Crystal  Symmetry  System  Method  Remark  Result  experiment
KO3Br  R3m  -  DFT (PBE)  -  lattice constant a 6.049 Å; lattice parameter c 8.871 Å  a = 6.01, c = 8.162 Å (295 K, powder X-ray diffraction)
ordered GeTe0.5Se0.5  No. 26  two-dimensional crystal, 2-layer  rev-vdW-DF2  doubtful: the cells may differ in a second way, such as a distortion that only some of them made, so their differences needn't come from the stated change  mean nearest-neighbour (NN) spacing 2.653 Å; geometric thickness (center to center of the outermost atoms) 8.853 Å; mean spacing of neighbouring layers 5.973 Å  -
Ge2Si  No. 15  -  PET-MAD-S 1.6 (machine-learned potential)  -  cell volume per atom 22 A^3/atom  -
BaPtSi3 (100) surface  No. 107  4.4-Å-thick slab  DFT (PBEsol)  doubtful  average DOS within approximately ±0.2 eV of the Fermi level 0.570 states/eV per atom  -
TaWMo2P4  No. 25  -  WC  -  ΔHf -0.7 eV/atom  -
ordered Sn0.75Ge0.25O2  No. 47  neutral hydrogen at an interstitial site, 24-atom simulation cell, with respect to the elemental phases  PBEsol+D3(BJ)  doubtful: it includes the strain energy of another functional's geometry  formation enthalpy 0.3 eV  -
AlB2-type NbB2  -  -  DFT (r2SCAN)  -  average DOS within approximately ±0.4 eV of the Fermi level 0.316 states/eV per atom  -
α-GeSe  -  two-dimensional crystal, 3-layer  rev-vdW-DF2  -  mean nearest-neighbour (NN) spacing 2.569 Å; geometric thickness (center to center of the outermost atoms) 13.67 Å; mean spacing of neighbouring layers 5.523 Å  -